{"compound": "Sc2VPO8", "space_group": "I-4m2", "system": "1 + 1 superlattice", "method": "GGA-PBEsol", "mean electron effective mass [electron masses]": 1.55}
{"compound": "Ta2WMn", "space_group": "P4/mmm", "method": "SevenNet-0 (machine-learned potential)", "elastic constant C44 [GPa]": 25.81, "Poisson's ratio (Hill average)": 0.428, "longitudinal speed of sound in a polycrystal [km/s]": 4.203, "transverse speed of sound in a polycrystal [km/s]": 1.486, "elastic Debye temperature [K]": 200.8}
{"compound": "TaAs2", "space_group": "No. 12", "method": "MACE-MPA-0 (machine-learned potential)", "formation energy [eV per atom]": -0.5}
{"compound": "AgInTe2", "space_group": "No. 31", "method": "SOGGA", "density of states within about 0.4 eV of the Fermi level [states/eV per atom]": 0.118}
{"compound": "Hf2OsIn3", "space_group": "No. 194", "method": "HSE", "density of states within about 0.4 eV of the Fermi level [states/eV per atom]": 0.508}
{"compound": "YScTa2Ir4Sb4", "space_group": "Pm", "system": "1 + 1 superlattice", "method": "r²SCAN", "mean electron effective mass [electron masses]": 0.64}
{"compound": "Cu3FeSe2S2", "space_group": "No. 35", "system": "1/1 superlattice", "method": "GGA-PBEsol", "density [g/cm³]": 5.090, "mean distance to the nearest neighbour [Å]": 2.257, "lattice constant a [Å]": 7.394, "lattice constant b [Å]": 7.734, "lattice constant c [Å]": 5.346, "mean distance from Se to its 4 nearest neighbours [Å]": 2.376}
{"compound": "MoCo3Ni4", "space_group": "No. 139", "method": "GGA-PBEsol", "theoretical band gap [eV]": 0.0}
{"compound": "hexagonal close-packed Al", "method": "HSE", "density of states within about 0.4 eV of the Fermi level [states/eV per atom]": 0.377, "shear modulus (Hill average) [GPa]": 19.93, "Young's modulus (Hill average) [GPa]": 55.14, "elastic constant C11 [GPa]": 113.9, "elastic constant C12 [GPa]": 58.41, "elastic constant C13 [GPa]": 62.09, "expt.": "Al (Fm-3m): shear modulus 26.1 GPa (293 K); Al (fcc, Fm-3m): Young's modulus 68.9 GPa"}
{"compound": "B19′ NiTi", "method": "GGA-PBEsol", "lattice constant a [Å]": 2.887, "lattice constant b [Å]": 3.975, "lattice constant c [Å]": 4.737, "density [g/cm³]": 6.679, "mean distance to the nearest neighbour [Å]": 2.496, "β of the conventional cell [°]": 102.9, "expt.": "a = 2.885, b = 4.12, c = 4.622 Å (powder, X-ray diffraction, on the paper's own axes), density 6.45 g/cm³ (martensite, typical value for wire)"}
{"compound": "Ti3Hf", "space_group": "P63/mmc", "method": "HSE", "density of states within about 0.4 eV of the Fermi level [states/eV per atom]": 0.675}
{"compound": "MoPdNi2Ge2", "space_group": "No. 99", "method": "r²SCAN", "volume [Å³ per atom]": 14}
{"compound": "ZrAuGa", "space_group": "No. 194", "method": "r²SCAN", "volume [Å³ per atom]": 18}
{"compound": "NbVC2", "space_group": "Pmmn", "system": "4 + 4 superlattice", "method": "HSE", "theoretical band gap [eV]": 0.0}
{"compound": "HfNi4Ag", "space_group": "No. 216", "method": "PBEsol+DMFT", "largest lasting moment of a d shell in the paramagnet [μB]": 0.107, "largest instantaneous moment of a d shell [μB]": 1.015, "mass enhancement of the quasiparticles": 1.533}
{"compound": "Cr2Ir2CoNi", "space_group": "P-1", "system": "2 + 2 superlattice", "method": "MACE-MPA-0 (machine-learned potential)", "formation energy [eV per atom]": -0.1}
{"compound": "BaSi2", "space_group": "P6/mmm", "method": "LDA", "theoretical band gap [eV]": 0.0, "expt.": "BaSi2 (Pnma): band gap 1.24 eV (diffuse reflectance)"}
{"compound": "BaSrFe2Co2P4", "space_group": "No. 21", "system": "1/1 superlattice", "method": "GGA-PBEsol", "density of states within about 0.4 eV of the Fermi level [states/eV per atom]": 0.500, "shear modulus (Hill average) [GPa]": 66.32, "Young's modulus (Hill average) [GPa]": 163.7, "Poisson's ratio (Hill average)": 0.234, "longitudinal speed of sound in a polycrystal [km/s]": 5.734, "transverse speed of sound in a polycrystal [km/s]": 3.378}
{"compound": "RuWO4", "space_group": "No. 113", "system": "2/2 superlattice", "method": "r²SCAN", "shear modulus (Hill average) [GPa]": 105.6, "Young's modulus (Hill average) [GPa]": 281.4, "Poisson's ratio (Hill average)": 0.333, "longitudinal speed of sound in a polycrystal [km/s]": 6.894, "transverse speed of sound in a polycrystal [km/s]": 3.453, "elastic Debye temperature [K]": 520.0}
{"compound": "full-Heusler Co2FeAl", "method": "LDA", "net magnetic moment [μB per atom]": 1.2, "expt.": "saturation moment per atom 1.323 μB (L2_1 Heusler, partly disordered, SQUID magnetometry)"}
{"compound": "ScBi", "space_group": "No. 194", "method": "LAK", "density of states within about 0.4 eV of the Fermi level [states/eV per atom]": 0.232}
{"compound": "WRh2Cu", "space_group": "I4/mmm", "method": "GGA-PBEsol", "formation energy [eV per atom]": -0.2}
{"compound": "ZrTiMn2Co2", "space_group": "No. 44", "system": "1/1 superlattice", "method": "LDA (VWN)", "density of states within about 0.4 eV of the Fermi level [states/eV per atom]": 1.305, "spin polarisation near the Fermi level [%]": -2.62, "largest spin moment on one atom [μB]": 0.423}
{"compound": "GdErB3C2", "space_group": "No. 38", "system": "1/1 superlattice", "method": "SevenNet-0 (machine-learned potential)", "volume [Å³ per atom]": 12}